PBEsol predicts that HgPbS (P3m1) has an atomic volume of 26.6 Å³ per atom.

TM predicts that Ge3C (P3m1) has an atomic volume of 16.8 Å³ per atom.

vdW-DF-cx predicts that Cd2YSbO6 (R3) has an atomic volume of 13.4 Å³ per atom.

PBEsol gives LiY2AuO2Te2 (P-4m2) an atomic volume of 19.2 Å³ per atom.

PET-MAD-S 1.6 (machine-learned potential) gives Al8NP7 (P-4m2) an atomic volume of 18.9 Å³ per atom.

SevenNet-l3i5 (machine-learned potential) gives Pt8Ag (I4/mmm) an atomic volume of 15.9 Å³ per atom.

Measurements on CuInS2 (I-42d) find a volume of 21.22 Å³/atom (diffraction). LDA gives chalcopyrite copper indium sulfide an atomic volume of 20.3 Å³ per atom.

As measured, HfPtSi (Pnma) has a volume of 15.91 Å³/atom (diffraction). r2SCAN predicts that HfPtSi (Pnma) has an atomic volume of 16.0 Å³ per atom.

PET-OMat-S (machine-learned potential) gives Ti2Au3Ag (P4mm) an atomic volume of 17.1 Å³ per atom.

In the lab, VTe2 (C2/m) shows a volume of 24.47 Å³/atom (diffraction). rVV10 gives VTe2 (vanadium ditelluride) (P6_3mc) an atomic volume of 26.9 Å³ per atom.

In experiments on MnB4 (C2/m), the volume is 7.33 Å³/atom (diffraction). r2SCAN predicts that MnB4 (Pnnm) has an atomic volume of 7.2 Å³ per atom.

In the lab, BN (F-43m) shows a volume of 5.91 Å³/atom (diffraction). optB88-vdW predicts that BN (F-43m) has an atomic volume of 5.9 Å³ per atom.

r2SCAN gives BaAg2HfSe3S (P1) an atomic volume of 27.7 Å³ per atom.

EAM (force field) predicts that ZrPt2Cu (I4/mmm) (remark: doubtful: it relaxed to a cell whose proportions differ from the given one's by over 8%) has an atomic volume of 15.8 Å³ per atom.

r2SCAN gives NaAgPtF6 (P312) an atomic volume of 15.0 Å³ per atom.

PBEsol gives V2WGe2Si4 (C222) an atomic volume of 13.3 Å³ per atom.

PET-OMat-S (machine-learned potential) gives In3Al4P4As3 (R3m) (at a pressure of 4 GPa) an atomic volume of 23.0 Å³ per atom.

r2SCAN predicts that Ba2OsBiO6 (R-3) (-1.5% axial strain in the [1-100] direction) (remark: not the ground state; doubtful: the cells may differ in a second way, such as a distortion that only some of them made, so their differences needn't come from the stated change) has an atomic volume of 15.4 Å³ per atom.

PET-OMat-S (machine-learned potential) predicts that B2NP (Pmn2_1) has an atomic volume of 8.7 Å³ per atom.

r2SCAN predicts that AgCu2AsTe4 (I-42m) has an atomic volume of 28.0 Å³ per atom.

PET-OMat-S (machine-learned potential) predicts that InAu2Sb (R-3m) (remark: doubtful: it relaxed to a cell whose proportions differ from the given one's by over 8%) has an atomic volume of 23.8 Å³ per atom.

r²SCAN+rVV10 gives YZrF6 (Fm-3m) (+1.5% axial strain in the [110] direction) an atomic volume of 19.5 Å³ per atom.

HSE06 gives TlInS (Cmcm) an atomic volume of 29.1 Å³ per atom.

MS-PBEl gives PbBi2TiO6 (R3) an atomic volume of 15.6 Å³ per atom.

r²SCAN+rVV10 gives InAlO3 (R3m) (+1% axial strain in the [11-20] direction) an atomic volume of 10.9 Å³ per atom.

In the lab, unstrained RhIn (Pm-3m) shows a volume of 16.32 Å³/atom (diffraction). HSE06 gives CsCl-type RhIn (biaxially strained by +1.6% in the (110) plane) an atomic volume of 16.6 Å³ per atom.

LDA gives IrNi (R-3m) an atomic volume of 12.3 Å³ per atom.

r2SCAN gives GeCu2O4 (Fddd) an atomic volume of 10.8 Å³ per atom.

PBEsol gives Au2Al3 (P-3m1) an atomic volume of 17.6 Å³ per atom.

r2SCAN predicts that SrAg2P (I-4m2) has an atomic volume of 23.9 Å³ per atom.

PET-MAD-S 1.6+D3(BJ) (machine-learned potential) predicts that LiRhSe2 (R3m) has an atomic volume of 19.2 Å³ per atom.

PBEsol gives Pt3PdSi2 (Cm) an atomic volume of 15.2 Å³ per atom.